hcp elemental silver (space group P6$_3$/mmc, no. 194), ε$_{biax}$ = -1% in the (11-20) plane / PBEsol / V/N: 16.5 Å3/atom; vs experimental value: unstrained Ag (P63/mmc): volume 17.81 Å³/atom (diffraction)
Rb$_2$CaMgBi$_2$ (space group P-4m2, no. 115) / r2SCAN+D3(BJ) / effective mass of electrons: 0.13 m_0